Simulation summary

## palladium (space group Fm-3m, cubic)
PET-MAD-S 1.6 (machine-learned potential) results
polycrystalline shear modulus in the Voigt-Reuss-Hill approximation: 38.99 GPa
Hill-averaged Young's modulus: 108.9 GPa
c11: 199.1 GPa
c12: 162.1 GPa
c44: 63.90 GPa
Voigt-Reuss-Hill Poisson ratio ν_VRH: 0.396
lab value: shear modulus 43 GPa (polycrystal, coarse-grained, fully dense), Young's modulus 112 GPa (fcc, 298 K), C11 227 GPa (fcc, 300 K), C12 176 GPa (cubic, single crystal, 298 K, adiabatic), C44 72 GPa (fcc, 300 K), Poisson's ratio 0.394 (fcc)

## hafnium oxysulfide (space group P2_13, cubic)
PET-OMat-S+D3(BJ) (machine-learned potential) results
polycrystalline shear modulus in the Voigt-Reuss-Hill approximation: 58.06 GPa
Hill-averaged Young's modulus: 153.9 GPa
c11: 220.6 GPa
c12: 109.6 GPa
c44: 59.83 GPa
Voigt-Reuss-Hill Poisson ratio ν_VRH: 0.325

## rocksalt tin monosulfide (space group Fm-3m, cubic)
r²SCAN results
polycrystalline shear modulus in the Voigt-Reuss-Hill approximation: 33.70 GPa
Hill-averaged Young's modulus: 85.09 GPa
c11: 146.3 GPa
c12: 16.39 GPa
c44: 21.01 GPa
Voigt-Reuss-Hill Poisson ratio ν_VRH: 0.263
lab value: SnS (Pnma): shear modulus 14.5 GPa (ultrasonic pulse echo), Young's modulus 39.6 GPa (ultrasonic pulse echo), Poisson's ratio 0.251 (polycrystal, 97% dense, ultrasonic longitudinal and transverse speeds)

## niobium arsenide (space group I4_1md, tetragonal), using the NbP cell parameters
r²SCAN results
polycrystalline shear modulus in the Voigt-Reuss-Hill approximation: 113.1 GPa
Hill-averaged Young's modulus: 296.0 GPa
c11: 402.8 GPa
c12: 229.4 GPa
c13: 191.7 GPa
c33: 315.6 GPa

## HgZnSeTe (space group R3m, rhombohedral)
PET-OMat-S (machine-learned potential) results
polycrystalline shear modulus in the Voigt-Reuss-Hill approximation: 16.59 GPa
Hill-averaged Young's modulus: 43.83 GPa
c11: 64.08 GPa
c12: 27.94 GPa
c13: 26.53 GPa
c33: 78.71 GPa

## ScN (space group P63mc), on the lattice of InN
GGA-PBE results
polycrystalline shear modulus in the Voigt-Reuss-Hill approximation: 51.19 GPa
Hill-averaged Young's modulus: 129.4 GPa
c11: 172.1 GPa
c12: 68.82 GPa
c13: 58.11 GPa

## AlFe2W (space group Fm-3m, cubic)
MACE-MPA-0 (machine-learned potential) results
remark: not the ground state
polycrystalline shear modulus in the Voigt-Reuss-Hill approximation: 105.4 GPa
Hill-averaged Young's modulus: 275.8 GPa
c11: 334.0 GPa
c12: 193.6 GPa
c44: 138.4 GPa
Voigt-Reuss-Hill Poisson ratio ν_VRH: 0.309

## BaCaF2Cl2 (space group R3m)
SevenNet-l3i5 (machine-learned potential) results
polycrystalline shear modulus in the Voigt-Reuss-Hill approximation: 10.74 GPa
Hill-averaged Young's modulus: 29.08 GPa
c11: 54.07 GPa
c12: 35.69 GPa
c13: 18.32 GPa
c33: 50.12 GPa

## Sr2ScTaO6 (space group P4/mmm)
SevenNet-0 (machine-learned potential) results
polycrystalline shear modulus in the Voigt-Reuss-Hill approximation: 82.39 GPa
Hill-averaged Young's modulus: 208.8 GPa
c11: 312.4 GPa
c12: 78.14 GPa
c13: 74.68 GPa
c33: 269.0 GPa

## AlCoPtNi (space group Pmm2)
PET-OMat-S (machine-learned potential) results
polycrystalline shear modulus in the Voigt-Reuss-Hill approximation: 72.82 GPa
Hill-averaged Young's modulus: 192.5 GPa
Voigt-Reuss-Hill Poisson ratio ν_VRH: 0.322
longitudinal sound speed in the polycrystalline material: 5.001 km/s
aggregate shear-wave velocity VS: 2.563 km/s
Debye temperature from elastic constants: 366.1 K

## GaB3P4 (space group P-43m)
GGA-PBE results
polycrystalline shear modulus in the Voigt-Reuss-Hill approximation: 110.6 GPa
Hill-averaged Young's modulus: 258.9 GPa
c11: 251.8 GPa
c12: 70.59 GPa
c44: 126.3 GPa

## CoNi3SiPb3 (space group Pm, monoclinic)
MACE-MPA-0 (machine-learned potential) results
remark: doubtful: it relaxed to a cell whose proportions differ from the given one's by over 8%
polycrystalline shear modulus in the Voigt-Reuss-Hill approximation: 16.54 GPa
Hill-averaged Young's modulus: 46.26 GPa
Voigt-Reuss-Hill Poisson ratio ν_VRH: 0.398
longitudinal sound speed in the polycrystalline material: 3.097 km/s
aggregate shear-wave velocity VS: 1.273 km/s
Debye temperature from elastic constants: 163.7 K

## ordered SnS1.75Se0.25 (space group R3m, rhombohedral)
LDA results
polycrystalline shear modulus in the Voigt-Reuss-Hill approximation: 27.81 GPa
Hill-averaged Young's modulus: 68.83 GPa
c11: 83.19 GPa
c12: 24.55 GPa
c13: 21.12 GPa

## trigonal selenium (space group P3_121, trigonal)
r²SCAN results
polycrystalline shear modulus in the Voigt-Reuss-Hill approximation: 7.74 GPa
Hill-averaged Young's modulus: 19.66 GPa
c11: 13.47 GPa
c12: 5.41 GPa
c13: 13.83 GPa
lab value: shear modulus 6.6 GPa (trigonal gray, polycrystal), Young's modulus 23.4 GPa (hexagonal, isotropic average from single-crystal elastic constants, ultrasonics), C11 18.7 GPa (hexagonal, single crystal, 300 K), C12 6.6 GPa (at room temperature, on a single crystal), C13 25.2 GPa (trigonal, single crystal, 298 K)

## AgHgPd2 (space group C2/m, monoclinic)
PET-OMat-S (machine-learned potential) results
polycrystalline shear modulus in the Voigt-Reuss-Hill approximation: 33.55 GPa
Hill-averaged Young's modulus: 91.80 GPa
Voigt-Reuss-Hill Poisson ratio ν_VRH: 0.368
longitudinal sound speed in the polycrystalline material: 3.583 km/s
aggregate shear-wave velocity VS: 1.638 km/s
Debye temperature from elastic constants: 212.5 K

## Pd3Fe2Mn (space group Pmmm, orthorhombic)
MACE-MPA-0 (machine-learned potential) results
polycrystalline shear modulus in the Voigt-Reuss-Hill approximation: 67.32 GPa
Hill-averaged Young's modulus: 176.6 GPa
Voigt-Reuss-Hill Poisson ratio ν_VRH: 0.312
longitudinal sound speed in the polycrystalline material: 5.131 km/s
aggregate shear-wave velocity VS: 2.684 km/s
Debye temperature from elastic constants: 367.5 K

## GaB4P5 (space group Cm, monoclinic)
PET-OMat-S (machine-learned potential) results
polycrystalline shear modulus in the Voigt-Reuss-Hill approximation: 108.3 GPa
Hill-averaged Young's modulus: 253.6 GPa
Voigt-Reuss-Hill Poisson ratio ν_VRH: 0.171
Vickers hardness predicted by an empirical model: 16.36 GPa
longitudinal sound speed in the polycrystalline material: 9.014 km/s
aggregate shear-wave velocity VS: 5.681 km/s

## corundum-type In2O3 (space group R-3c)
r²SCAN results
polycrystalline shear modulus in the Voigt-Reuss-Hill approximation: 68.57 GPa
Hill-averaged Young's modulus: 182.1 GPa
c11: 298.9 GPa
c12: 157.6 GPa
c13: 119.3 GPa
lab value: In2O3 (phase not stated): Young's modulus 160.03 GPa (film, 298 K, crystallised by plasma bombardment at -800 V bias, on glass, 30 nm indentation depth, nanoindentation)

## Al2LaScO6 (space group P-3m1, trigonal)
MACE-MPA-0 (machine-learned potential) results
polycrystalline shear modulus in the Voigt-Reuss-Hill approximation: 63.41 GPa
Hill-averaged Young's modulus: 167.2 GPa
c11: 192.2 GPa
c12: 114.2 GPa
c13: 134.7 GPa
c33: 258.8 GPa

## TaSi5C6 (space group P3m1, trigonal)
PET-MAD-S 1.6 (machine-learned potential) results
polycrystalline shear modulus in the Voigt-Reuss-Hill approximation: 146.8 GPa
Hill-averaged Young's modulus: 355.8 GPa
c11: 426.2 GPa
c12: 93.75 GPa
c13: 81.66 GPa
c33: 487.9 GPa

## R8 silicon (space group R-3, rhombohedral)
SCC-DFTB (tight binding) results
polycrystalline shear modulus in the Voigt-Reuss-Hill approximation: 61.92 GPa
Hill-averaged Young's modulus: 154.0 GPa
energy relative to the diamond cubic phase: 227.1 meV/atom
Voigt-Reuss-Hill Poisson ratio ν_VRH: 0.244
Vickers hardness predicted by an empirical model: 9.350 GPa
lab value: Si (Fd-3m): shear modulus 66.6 GPa (isotropic aggregate from single-crystal elastic data), Young's modulus 163 GPa, Poisson's ratio 0.279; Si (cubic, Fd-3m): Knoop hardness 1150 kgf/mm² (298 K)

## ordered W0.25Mo0.75N (space group P3m1, trigonal), ordered P3m1 structure with 12% unlike-atom pairs
PET-OMat-S (machine-learned potential) results
polycrystalline shear modulus in the Voigt-Reuss-Hill approximation: 205.2 GPa
Hill-averaged Young's modulus: 516.7 GPa
energy relative to the P-6m2 ordering: -23.67 meV/atom

## AlGaIn4As6 (space group P3m1, trigonal)
GGA-PBEsol results
remark: doubtful
polycrystalline shear modulus in the Voigt-Reuss-Hill approximation: 27.43 GPa
Hill-averaged Young's modulus: 71.28 GPa
c11: 96.31 GPa
c12: 46.05 GPa
c13: 31.96 GPa
c33: 121.0 GPa

## ordered Mg0.5Cd0.5Se (space group I-42d, tetragonal)
LDA results
polycrystalline shear modulus in the Voigt-Reuss-Hill approximation: 15.46 GPa
Hill-averaged Young's modulus: 42.57 GPa
c11: 67.58 GPa
c12: 51.40 GPa
c13: 52.22 GPa

## MgCdSeTe (space group P4/mmm, tetragonal)
PET-OMAD-S (machine-learned potential) results
polycrystalline shear modulus in the Voigt-Reuss-Hill approximation: 28.96 GPa
Hill-averaged Young's modulus: 74.92 GPa
c11: 97.98 GPa
c12: 54.12 GPa
c13: 32.46 GPa
c33: 111.2 GPa

## TiTa5N3 (space group Cm, monoclinic)
MACE-MPA-0 (machine-learned potential) results
polycrystalline shear modulus in the Voigt-Reuss-Hill approximation: 106.9 GPa
Hill-averaged Young's modulus: 285.9 GPa
Voigt-Reuss-Hill Poisson ratio ν_VRH: 0.337
longitudinal sound speed in the polycrystalline material: 5.625 km/s
aggregate shear-wave velocity VS: 2.788 km/s
Debye temperature from elastic constants: 392.8 K

## MoSi2-type Al2Fe
PET-OMat-S (machine-learned potential) results
polycrystalline shear modulus in the Voigt-Reuss-Hill approximation: 96.93 GPa
Hill-averaged Young's modulus: 236.4 GPa
c11: 228.4 GPa
c12: 104.2 GPa
c13: 102.0 GPa
c33: 195.2 GPa

## ordered Zr0.125Ti0.875N (space group C2/m, monoclinic)
GFN1-xTB (tight binding) results
polycrystalline shear modulus in the Voigt-Reuss-Hill approximation: 112.0 GPa
Hill-averaged Young's modulus: 289.1 GPa

## zinc silicon nitride (space group R-3m, rhombohedral)
GGA-PBEsol results
polycrystalline shear modulus in the Voigt-Reuss-Hill approximation: 131.0 GPa
Hill-averaged Young's modulus: 335.2 GPa
c11: 547.2 GPa
c12: 135.1 GPa
c13: 105.0 GPa

## In3P2As (space group Cm, monoclinic)
GFN1-xTB (tight binding) results
polycrystalline shear modulus in the Voigt-Reuss-Hill approximation: 21.21 GPa
Hill-averaged Young's modulus: 57.14 GPa

## NbSi5C6 (space group P3m1, trigonal)
MACE-MPA-0 (machine-learned potential) results
remark: doubtful: the cell is unstable against strain in DFT
polycrystalline shear modulus in the Voigt-Reuss-Hill approximation: 123.2 GPa
Hill-averaged Young's modulus: 306.8 GPa
c11: 381.9 GPa
c12: 124.9 GPa
c13: 93.62 GPa
c33: 418.2 GPa

## Sr2CsAsI2 (space group P-6m2, hexagonal)
PET-MAD-S 1.6 (machine-learned potential) results
polycrystalline shear modulus in the Voigt-Reuss-Hill approximation: 7.98 GPa
Hill-averaged Young's modulus: 21.27 GPa
c11: 26.29 GPa
c12: 18.13 GPa
c13: 16.46 GPa
c33: 38.48 GPa